DFT results

crystal & symmetry & system & lab value & theory & remark & result \\
\hline
orthorhombic CaNb$_{3}$O$_{6}$ & Immm & - & - & a test of r2SCAN's magnetic order (no splitting calculated) & not an altermagnet & mean altermagnetic spin-splitting energy calculated with the HSE06 hybrid functional 0.000 eV \\
Fe2Pd3Pt3 & R-3m & - & - & r2SCAN & - & bulk modulus B 218 GPa \\
trigonal Zn$_{3}$BN$_{3}$ & P3 & - & - & r2SCAN & - & average volume per atom 12 Å³ per atom \\
monoclinic Bi$_{2}$CuInO$_{6}$ & C2/m & - & - & r2SCAN+rVV10 & - & ρ 8.54 g/cm³; formation energy with respect to competing phases 161 meV atom⁻¹; crystal binding energy relative to isolated atoms 4.08 eV/atom \\
B2 ruthenium monosilicide & - & - & RuSi (phase not stated): formation enthalpy -84.5 kJ/mol, or -0.438 eV/atom (298 K) & LDA & - & E$_{form}$ -0.7 eV/atom \\
rhombohedral Co$_{3}$Ga$_{4}$ & R$\bar{3}$m & - & - & r2SCAN+DMFT at 600 K with a fixed double counting & - & magnetic-ion PDOS normalized to the total DOS at the poorer DMFT gap edge (0 when the gap is absent or determined by a wide band) 0.00 % \\
Ru3Ge & I-4 & - & - & r2SCAN & - & ρ 11.11 g/cm³; formation energy with respect to competing phases 187 meV atom⁻¹; crystal binding energy relative to isolated atoms 5.64 eV/atom; electronic density of states at the Fermi level N(E$_{F}$) 0.84 per eV per atom \\
tetragonal SmTc$_{2}$Si$_{2}$ & I4/mmm & - & - & r2SCAN & - & E$_{form}$ -0.7 eV/atom \\
hexagonal BiZn$_{2}$FeO$_{5}$ & P6$_{3}$/mmc & - & - & r2SCAN+U & - & ρ 6.76 g/cm³; formation energy with respect to competing phases 111 meV atom⁻¹ \\
tetragonal Bi$_{3}$O$_{2}$S$_{2}$Cl & I4mm & - & - & r2SCAN+rVV10 & - & E$_{form}$ -1.1 eV/atom \\
tetragonal FeAl$_{2}$B$_{2}$ & P4/mbm & dilute solid solution of cobalt & - & PBEsol & - & ΔH$_{sol}$(Co on Fe site) -1.21 eV; ΔH$_{sol}$(Co on Fe site) at saturation 0.15 eV; volume change per Co atom substituting for Fe 0.1 Å3 \\
hexagonal OsZn$_{3}$ & P6$_{3}$/mmc & - & - & r2SCAN & - & average volume per atom 14 Å³ per atom \\
hexagonal Mn$_{3}$C$_{2}$N & P$\bar{6}$m2 & - & - & r2SCAN & - & bulk modulus B 183 GPa \\
AuGaTiS4 & P21/c & - & - & r2SCAN+rVV10 & - & E$_{form}$ -0.9 eV/atom \\
tetragonal SmCr$_{2}$Si$_{2}$ & I4/mmm & - & - & r2SCAN & - & formation energy with respect to competing phases -85 meV atom⁻¹; electronic density of states at the Fermi level N(E$_{F}$) 0.42 per eV per atom \\
hexagonal CrCoP & P$\bar{6}$2m & - & - & r2SCAN & - & ρ 6.85 g/cm³; formation energy with respect to competing phases 15 meV atom⁻¹; crystal binding energy relative to isolated atoms 4.41 eV/atom; electronic density of states at the Fermi level N(E$_{F}$) 0.68 per eV per atom \\
orthorhombic CaFeN$_{2}$ & Fdd2 & double counting: following, bands: pbesol, kelvin: 600 & - & PBEsol+DMFT at 600 K & - & magnetic-ion PDOS normalized to the total DOS at the poorer DMFT gap edge (0 when the gap is absent or determined by a wide band) 0.00 % \\
orthorhombic Cs$_{2}$SrTe$_{2}$ & Ibam & - & - & r2SCAN & - & modulus of rigidity 4 GPa; Young modulus 10 GPa \\
monoclinic AlWO$_{4}$ & C2/m & - & volume 9.78 Å³/atom (diffraction) & AFQMC on the volume (with the RPA's size correction) & - & volume from auxiliary-field quantum Monte Carlo 9.89 Å³ per atom; relative AFQMC correction to the equilibrium volume -0.1 %; B$_{0}$ (AFQMC) 260 GPa \\
hexagonal Mo$_{2}$N$_{3}$ & P$\bar{6}$2m & - & - & r2SCAN & - & E$_{form}$ -0.5 eV/atom \\
tetragonal ZnSn$_{2}$SiO$_{5}$ & I4mm & - & - & r2SCAN+rVV10 & - & E$_{form}$ -1.8 eV/atom \\
MoTcBr7 & P21/m & - & - & r2SCAN+rVV10 & - & E$_{form}$ -0.7 eV/atom \\
monoclinic Ga$_{3}$Bi$_{5}$ & C2/m & - & - & r2SCAN+rVV10 & - & net spin moment 0.0 Bohr magnetons per atom \\
triclinic SnSi$_{2}$O$_{5}$ & P$\bar{1}$ & - & - & r2SCAN+rVV10 & - & average volume per atom 14 Å³ per atom \\
triclinic NiGe$_{2}$O$_{5}$ & P$\bar{1}$ & - & - & r2SCAN+U & - & ρ 5.60 g/cm³; formation energy with respect to competing phases 61 meV atom⁻¹ \\
tetragonal Cs$_{2}$TlGaO$_{4}$ & I$\bar{4}$ & - & - & r2SCAN & - & ρ 6.31 g/cm³; formation energy with respect to competing phases 17 meV atom⁻¹; crystal binding energy relative to isolated atoms 3.72 eV/atom \\
monoclinic TbInSiO$_{5}$ & C2/c & - & - & r2SCAN & - & ρ 6.43 g/cm³; formation energy with respect to competing phases 50 meV atom⁻¹ \\
rhombohedral Cu$_{2}$Ga$_{5}$O$_{2}$N & R$\bar{3}$m & - & - & r2SCAN & - & net spin moment 0.0 Bohr magnetons per atom \\
monoclinic Sb$_{3}$Te$_{7}$ & C2/m & - & - & r2SCAN+rVV10 & - & average volume per atom 33 Å³ per atom \\
orthorhombic SrCoN & Cmcm & - & - & HSE06, on the structure from r2SCAN, of the electrons alone, at long wavelengths & - & index of refraction calculated with HSE06 2.828; HSE06-calculated refractive-index anisotropy Δn 0.366 \\
Sc3TiPd4Sb4 & P-43m & - & - & r2SCAN & - & average volume per atom 21 Å³ per atom \\
Mn4NiSi5 & P212121 & - & - & r2SCAN & - & E$_{form}$ -0.3 eV/atom \\